Computed values

formula & symmetry & case & method & remark & result & observed \\
\hline
MoS2Se2W & P-6m2, No. 187 & Cl at the S position (ClS), site fraction 1/8 & LDA & - & calculated width of the largest electronic gap close to E_F 0.317 eV; calculated HOMO-LUMO gap 0.000 eV & MoS2Se2W (alloy, P63/mmc): optical gap 1.74 eV (nanostructure, UV-Vis absorbance) \\
Ge3N8Si2Sn & R-3m, No. 166 & B at the Si position (BSi), site fraction 1/4 & DD-RSH-CAM & - & calculated width of the largest electronic gap close to E_F 1.694 eV; calculated HOMO-LUMO gap 0.564 eV; total spin moment m_s of the cell 1 Bohr magnetons; largest atomic spin magnetic moment 0.586 Bohr magnetons & - \\
BiCu2LaO2Se2 & P4mm, No. 99 & - & r2SCAN+D4 & - & calculated width of the largest electronic gap close to E_F 0.515 eV; calculated HOMO-LUMO gap 0.515 eV & - \\
Ca3O7Sn2 & Cmc2_1, No. 36 & N at the O position (NO) (next to 2 Ca and 2 Sn), site fraction 1/14 & rSCAN & - & calculated width of the largest electronic gap close to E_F 1.496 eV; calculated HOMO-LUMO gap 1.496 eV & - \\
β-HfMo2O8 & - & W at the Mo position (WMo), site fraction 1/8 & HSE06 & - & calculated width of the largest electronic gap close to E_F 4.524 eV; calculated HOMO-LUMO gap 4.524 eV & - \\
Na2LiRhH6 & P-3m1 & neutral Li-on-Na antisite, 60-atom cell & PBEsol & - & calculated width of the largest electronic gap close to E_F 2.795 eV; calculated HOMO-LUMO gap 2.795 eV & - \\
ClCsF2 & R-3m, No. 166 & - & DSH & - & calculated width of the largest electronic gap close to E_F 9.428 eV; calculated HOMO-LUMO gap 9.428 eV & - \\
Cl3Rb & R-3m, No. 166 & Se at the Cl position (SeCl) (4-fold site), site fraction 1/24 & DD-r2SCANH & doubtful: the run may have ended in a false, metastable or unconverged electronic or spin state & calculated width of the largest electronic gap close to E_F 3.125 eV; calculated HOMO-LUMO gap 0.000 eV & - \\
SeSi2 & - & S at the Se position (SSe) in a sheet, site fraction 1/16 & HSE06 & - & calculated width of the largest electronic gap close to E_F 0.709 eV; calculated HOMO-LUMO gap 0.709 eV & - \\
BeZnSe2 & Pmc21 & - & GW (G0W0 from r2SCAN) & - & calculated width of the largest electronic gap close to E_F 3.708 eV; calculated HOMO-LUMO gap 3.708 eV & - \\
Na2ZnSn2S6 & Fdd2 & - & PBEsol & - & calculated width of the largest electronic gap close to E_F 1.683 eV; calculated HOMO-LUMO gap 1.683 eV & band gap 2.71 eV (orthorhombic) \\
Ga2SeTe2 & Cm, No. 8 & Cd at the Ga position (CdGa) (next to 1 Se and 3 Te), site fraction 1/12 & r2SCAN & - & calculated width of the largest electronic gap close to E_F 0.298 eV; calculated HOMO-LUMO gap 0.000 eV & undoped Ga2SeTe2 (defect zincblende with ordered vacancy planes, F-43m): band gap 1.22 eV (optical transmission and reflectance) \\
Bi2Hf3Pd4Sb2 & Fmm2, No. 42 & - & HSE06 & - & calculated width of the largest electronic gap close to E_F 0.511 eV; calculated HOMO-LUMO gap 0.511 eV & - \\
Sn3Si3N8 & C2 & - & HSE06 & - & calculated width of the largest electronic gap close to E_F 2.669 eV; calculated HOMO-LUMO gap 2.669 eV & - \\
Ca4O5Sr & C2/m, No. 12 & S at the O position (SO) (next to 4 Ca and 2 Sr), site fraction 1/15 & HISS & - & calculated width of the largest electronic gap close to E_F 5.452 eV; calculated HOMO-LUMO gap 5.452 eV & - \\
MoSe5Te3W3 & P1, No. 1 & S at the Te position (STe) (next to 3 W), site fraction 1/12 & LDA & - & calculated width of the largest electronic gap close to E_F 0.881 eV; calculated HOMO-LUMO gap 0.881 eV & - \\
In2S2Se & I41md & P substituting for S, 1 in 16 & DSH & - & calculated width of the largest electronic gap close to E_F 2.487 eV; calculated HOMO-LUMO gap 2.487 eV; total spin moment m_s of the cell 1 Bohr magnetons; largest atomic spin magnetic moment 0.487 Bohr magnetons & - \\
2H delafossite CuO2Y & - & - & r2SCAN0 & - & calculated width of the largest electronic gap close to E_F 4.904 eV; calculated HOMO-LUMO gap 4.904 eV & CuO2Y (phase not stated): optical gap 3.5 eV \\
chalcopyrite AgAlSe2 & - & Li at the Ag position (LiAg), site fraction 1/8 & HSE06 & - & calculated width of the largest electronic gap close to E_F 2.493 eV; calculated HOMO-LUMO gap 2.493 eV & undoped AgAlSe2 (I-42d): band gap 2.55 eV \\
GeLi2O5V & P4/nmm, No. 129 & Pb at the Ge position (Pb_Ge), site fraction 1/4 & HSEsol & doubtful & calculated width of the largest electronic gap close to E_F 2.192 eV & - \\
AlGa7Sb8 & Cm, No. 8 & Sn at the Ga position (SnGa) (site 5 of 7), site fraction 1/21 & HSE06 & - & calculated width of the largest electronic gap close to E_F 0.541 eV; calculated HOMO-LUMO gap 0.000 eV & - \\
AlAs4In3 & P-4m2, No. 115 & Zn at the In position (ZnIn) (site 1 of 2), site fraction 1/12 & r2SCAN & - & calculated width of the largest electronic gap close to E_F 0.666 eV; calculated HOMO-LUMO gap 0.000 eV & - \\
Ta2VO6 & C2/m & - & HISS & - & calculated width of the largest electronic gap close to E_F 3.587 eV; calculated HOMO-LUMO gap 3.587 eV; largest atomic spin magnetic moment 2.472 Bohr magnetons & - \\
spinel GeNi2O4 & - & - & HSE06 & - & calculated width of the largest electronic gap close to E_F 3.789 eV; calculated HOMO-LUMO gap 3.789 eV; largest atomic spin magnetic moment 1.711 Bohr magnetons & ordered moment 2.2 μB (spinel, for Ni, neutron diffraction) \\
AlCr3Mn2S8 & R-3m, No. 166 & neutral missing Mn atom (VMn), 28 atoms/cell & HSE06 & doubtful: the moment doesn't fit the electron count, so bands are partly filled on this k-mesh & calculated width of the largest electronic gap close to E_F 1.655 eV; calculated HOMO-LUMO gap 0.000 eV; total spin moment m_s of the cell 2.501 Bohr magnetons; largest atomic spin magnetic moment 4.392 Bohr magnetons & - \\
Na5InS4 & P21/m & neutral S interstitial, 40-atom cell & r2SCAN+rVV10 & - & calculated width of the largest electronic gap close to E_F 2.140 eV; calculated HOMO-LUMO gap 2.140 eV & - \\
Cu2GeS3 & Fdd2, No. 43 & - & HSE03 & - & calculated width of the largest electronic gap close to E_F 0.909 eV; calculated HOMO-LUMO gap 0.909 eV & Cu2GeS3 (Cc): band gap 1.59 eV (exciton photoluminescence) \\
B3Be3F4NaO9Sr3 & R3m, No. 160 & neutral missing B atom (VB), 46 atoms/cell & DD-r2SCANH & doubtful: the run may have ended in a false, metastable or unconverged electronic or spin state & calculated width of the largest electronic gap close to E_F 5.142 eV; calculated HOMO-LUMO gap 5.142 eV; total spin moment m_s of the cell 1 Bohr magnetons; largest atomic spin magnetic moment 0.738 Bohr magnetons & - \\
MgMn2P2O8F2 & P1 & neutral Mn vacancy (site 2 of 2), 30-atom cell & LAK & doubtful & calculated width of the largest electronic gap close to E_F 0.551 eV & - \\
CdGe2O5 & P-1, No. 2 & Bi at the Cd position (BiCd), site fraction 1/4 & r2SCAN & - & calculated width of the largest electronic gap close to E_F 2.777 eV; calculated HOMO-LUMO gap 0.000 eV & - \\
hexagonal La2O3 & P-3m1, No. 164 & Er at the La position (ErLa), site fraction 1/18 & HSE06 & doubtful & calculated width of the largest electronic gap close to E_F 5.305 eV & undoped La2O3 (P-3m1): band gap 6.0 eV \\
CoGeO3 & C2/c, No. 15 & - & r2SCAN0 & - & calculated width of the largest electronic gap close to E_F 3.927 eV; calculated HOMO-LUMO gap 3.927 eV; largest atomic spin magnetic moment 2.732 Bohr magnetons & ordered moment 2.86 μB (single crystal, for Co, 3 K, single-crystal neutron diffraction) \\